Calculated properties

CdS2SeZn2 in P3m1 (at the lattice parameters of MgZn2S2Se) was studied in HSE06@PBE, where its calculated lowest direct bandgap equals 2.475 eV.
Sn3SiO8 in R-3 (+3% uniaxial strain along [11-20]) was studied in DFT (r2SCAN), where its calculated lowest direct bandgap equals 1.893 eV.
Within PBE0@PBE, GaO6Pb2Sb in P4/mmm (biaxial ε_∥ = -1%, (100) plane) is found to have a calculated lowest direct bandgap of 2.438 eV.
Within hybrid DFT (HSE06), an ultrathin sheet of ordered W0.5Mo0.5Se2 (in-plane uniaxial ε = +2.4%, ⊥ shortest lattice translation) is found to have a calculated lowest direct bandgap of 1.983 eV.
Experiment gives InSbSe3 (Pnma) a band gap of 0.92 eV (optical measurement). Within mBJ, InSbSe3 in R3m is found to have a calculated lowest direct bandgap of 0.919 eV.
Within DFT-PBE, AlAs2Ga2Sb in Cm (shear strain of +2.25% between the [001] and [010] directions) (remark: doubtful: the gap is so narrow that the bands may be crossed or inverted) is found to have a calculated lowest direct bandgap of 0.102 eV.
In experiments on unstrained KF (Fm-3m), the band gap is 10.8 eV. KF in Fm-3m (+1% uniaxial strain along [001]) was studied in hybrid DFT (HSE06), where its calculated lowest direct bandgap equals 8.230 eV.
Within PBE+D3(BJ), MoSSe in P-6m2 (uniaxial strain ∥ [1-100]: -0.8%) is found to have a calculated lowest direct bandgap of 0.924 eV.
Hf2O8TiZr in Cm was studied in GLLB-SC, where its calculated lowest direct bandgap equals 5.352 eV.
BiGaO3 in R-3c was studied in HSE06@PBE, where its calculated lowest direct bandgap equals 3.710 eV.
Within hybrid DFT (HSE06), CuOScTe in Pmm2 (biaxial ε_∥ = +2%, (001) plane) is found to have a calculated lowest direct bandgap of 0.497 eV.
Within rSCAN, AuBiSSe in R3m (at 3 GPa) is found to have a calculated lowest direct bandgap of 1.909 eV.
Within DFT-PBEsol, GeSi7 in Amm2 is found to have a calculated lowest direct bandgap of 0.528 eV.
Within hybrid DFT (HSE06), ordered Sc0.75In0.25N in Pm-3m (pressurized to 5 GPa) is found to have a calculated lowest direct bandgap of 1.731 eV.
Al3P2As in P3m1 was studied in MS2, where its calculated lowest direct bandgap equals 2.877 eV.
In the lab, unstrained KO3Ta (Pm-3m) shows a smallest direct gap of 4.15 eV (295 K, spectroscopic ellipsometry). Within GW (G0W0@PBE), cubic KO3Ta (biaxial ε_∥ = -1%, (001) plane) is found to have a calculated lowest direct bandgap of 3.901 eV.
In the lab, O4TaY (C2/c) at ambient pressure shows a band gap of 5.0 eV (transmittance). Within TPSS, O4TaY in P-4m2 (pressurized to 4.5 GPa) is found to have a calculated lowest direct bandgap of 2.939 eV.
Measurements on In0.2Ga0.8As (alloy, F-43m) find a band gap of 1.13 eV (film, 300 K, direct; epitaxial single crystal on (100) GaAs, n = 1e17-1e18 cm-3, electroreflectance). ordered In0.2Ga0.8As in I-4 was studied in PBEsol0, where its calculated lowest direct bandgap equals 1.686 eV.
BaF6Ge in R-3m (biaxial ε_∥ = +0.8%, (0001) plane) was studied in TPSS, where its calculated lowest direct bandgap equals 6.136 eV.
A sheet of InGaSe2 (+1.5% biaxial strain in its plane) was studied in rev-vdW-DF2, where its calculated lowest direct bandgap equals 1.208 eV.
BiO6Sr2Ta in Pmm2 (pressurized to 4 GPa) was studied in DFT-PBEsol, where its calculated lowest direct bandgap equals 2.215 eV.
Within HSE06@PBE, GeSi5N8 in R-3m (+1.5% biaxial strain in the (0001) plane, other dimensions held) is found to have a calculated lowest direct bandgap of 3.521 eV.
Au2Br5ClCs2 in Fmm2 (+3% equibiaxial strain in (001), other strain components zero) was studied in DFT-PBE, where its calculated lowest direct bandgap equals 1.045 eV.
elpasolite AgCl6Cs2In (+4.5% equibiaxial strain in (001), other strain components zero) was studied in PBE0@PBE, where its calculated lowest direct bandgap equals 3.069 eV.
Within DFT (LDA), Ge2MgO6Zn in R3 is found to have a calculated lowest direct bandgap of 3.294 eV.
In experiments on Mg0.5Zn0.5O (alloy, P63mc), the band gap is 4.5 eV (film). ordered Mg0.5Zn0.5O in Pmn2_1 was studied in PBE0@PBE, where its calculated lowest direct bandgap equals 4.289 eV.
BaHf2O6Sr in R3m was studied in r²SCAN0, where its calculated lowest direct bandgap equals 6.381 eV.
Measurements on GaP0.6As0.4 (alloy, F-43m) find a smallest direct gap of 2.16 eV (polycrystal, 1e+17 carriers per cm³, 300 K, electroreflectance). ordered GaP0.6As0.4 in R3m was studied in r²SCAN0+D4, where its calculated lowest direct bandgap equals 2.662 eV.
Within GLLB-SC, HfZrO4 in Pc (-1.5% biaxial strain in the (001) plane, other dimensions held) is found to have a calculated lowest direct bandgap of 7.433 eV.
dolomite-type B2BaO6Sn (at the lattice parameters of BaB2TiO6) was studied in HSEsol, where its calculated lowest direct bandgap equals 6.304 eV.
O4SiZr in Pmc2_1 was studied in HSEsol, where its calculated lowest direct bandgap equals 6.440 eV.
Sc3YIn2Ga3N9 in P31m (-3% uniaxial strain along [1-100]) was studied in DFT-PBEsol, where its calculated lowest direct bandgap equals 1.846 eV.